| formula | symmetry | case | functional | remark | result | experiment |
|---|---|---|---|---|---|---|
| IrPdNi2Si2 | P4mm | - | PBEsol | - | DOS near EF (about ±0.4 eV) 0.399 states/eV per atom | - |
| tetragonal Ta3W2Fe | P4/mmm, #123 | - | r2SCAN+rVV10 | - | DOS near EF (about ±0.4 eV) 0.645 states/eV per atom; spin polarization near the Fermi level 19.78 %; largest local spin magnetic moment μ_spin 1.664 μB | - |
| orthorhombic ZrNiIr | Imma, #74 | - | mBEEF | - | DOS near EF (about ±0.4 eV) 0.907 states/eV per atom | - |
| cubic Ag3AsSe4 | P-43m, #215 | - | r2SCAN | - | DOS near EF (about ±0.4 eV) 0.383 states/eV per atom | - |
| L12 TiIr3 | - | - | WC | - | DOS near EF (about ±0.4 eV) 0.739 states/eV per atom | - |
| hexagonal ZrTe2 | P63mc, #186 | Sb_Te defect (site 2 of 2), site fraction 1/16 | r2SCAN | doubtful: the average over energy may be far from the value at the Fermi level itself, and can even change the other way | DOS near EF (about ±0.4 eV) 0.270 states/eV per atom | - |
| La2Pd4As3P | P-4m2 | Au substituting for Pd (site 1 of 3), 1 in 16 | r2SCAN+SOC | - | DOS near EF (about ±0.4 eV) 0.348 states/eV per atom | - |
| orthorhombic Ta6Cu3Pd | Amm2, #38 | - | PBEsol | doubtful: it relaxed to a cell whose proportions differ from the given one's by over 8% | DOS near EF (about ±0.4 eV) 0.614 states/eV per atom; enthalpy of mixing ΔH_mix from the I4/mmm end members Ta3Pd2 and Ta3Cu2 -14.54 meV/atom | - |
| hexagonal UPtAl | P-62m, #189 | - | PBEsol | - | DOS near EF (about ±0.4 eV) 1.831 states/eV per atom; spin polarization near the Fermi level 64.42 %; largest local spin magnetic moment μ_spin 1.716 μB | ordered moment = 1.18 μB (for U, 2 K, polarised neutron diffraction in 9.6 T) |
| orthorhombic GeSi8C3 | Pmm2, #25 | V_C (q = 0) defect (next to 2 C), supercell of 48 atoms | TM | - | DOS near EF (about ±0.4 eV) 0.263 states/eV per atom | - |
| monoclinic In6N2P3Sb | Pm, #6 | - | HSE06 | - | DOS near EF (about ±0.4 eV) 0.070 states/eV per atom | - |
| tetragonal SrMgPd2Ga | I-4m2, #119 | Al_Ga defect, site fraction 1/5 | MS-B86bl | - | DOS near EF (about ±0.4 eV) 0.441 states/eV per atom | - |
| Ta4Ir5Zn | P4/mmm | neutral Ir-on-Ta antisite (site 2 of 2), 40-atom cell | PBEsol | - | DOS near EF (about ±0.4 eV) 0.678 states/eV per atom | - |
| orthorhombic Ba4GeP | Fddd, #70 | - | vdW-DF2 | - | DOS near EF (about ±0.4 eV) 0.643 states/eV per atom | - |
| triclinic V8GaC4 | P-1, #2 | - | r2SCAN | - | DOS near EF (about ±0.4 eV) 0.645 states/eV per atom | - |
| monoclinic HfPt3Pd4 | C2/m, #12 | Ta_Hf defect, site fraction 1/4 | r2SCAN+rVV10 | - | DOS near EF (about ±0.4 eV) 0.761 states/eV per atom | - |
| tetragonal NbRh | P4/mmm, #123 | Ag_Rh defect, site fraction 1/16 | r2SCAN | - | DOS near EF (about ±0.4 eV) 0.796 states/eV per atom | - |
| hexagonal WAl5 | P6322, #182 | La_W defect, La doping level: 12.5% | r2SCAN | - | DOS near EF (about ±0.4 eV) 0.285 states/eV per atom | - |
| rhombohedral Sr2Rh3Sn | R-3m, #166 | - | PBEsol | - | DOS near EF (about ±0.4 eV) 0.664 states/eV per atom | - |
| tetragonal LaCoGa6 | P4/mmm, #123 | Al_Ga defect (next to 2 Co and 3 Ga), site fraction 1/24 | HISS | - | DOS near EF (about ±0.4 eV) 0.246 states/eV per atom | - |
| hexagonal LuCo3B2 | P6/mmm, #191 | H_i (q = 0) defect, supercell of 36 atoms | optB88-vdW | - | DOS near EF (about ±0.4 eV) 0.563 states/eV per atom | - |
| rhombohedral GeSi6C | R3m, #160 | Ga_Ge defect, site fraction 1/4 | LDA | - | DOS near EF (about ±0.4 eV) 0.126 states/eV per atom | - |
| tetragonal WFeCo2 | P4/mmm, #123 | Au_Fe defect, site fraction 1/8 | LDA | - | DOS near EF (about ±0.4 eV) 0.975 states/eV per atom | - |
| Ti3VPdSi3 | Pm | neutral Pd vacancy, 32-atom cell | LDA | - | DOS near EF (about ±0.4 eV) 0.837 states/eV per atom | - |